With r2SCAN, we obtain for monoclinic TlHf$_{2}$ZrS$_{6}$ (thallium hafnium zirconium sulfide) in C2/m an atomic volume of 26.9 Å^3/atom.

With r2SCAN+rVV10, we obtain for tetragonal Cs$_{2}$TeI$_{4}$ in P4/mmm an atomic volume of 51.0 Å^3/atom.

With r2SCAN, we obtain for K2Si4O9 in C2 an atomic volume of 16.0 Å^3/atom. Experimentally, K2Si4O9 (P63/m) has a volume of 12.00 Å³/atom (diffraction).

With r2SCAN+rVV10, we obtain for triclinic KAg$_{2}$AcCl$_{6}$ (potassium silver actinium chloride) in P-1 an atomic volume of 24.4 Å^3/atom.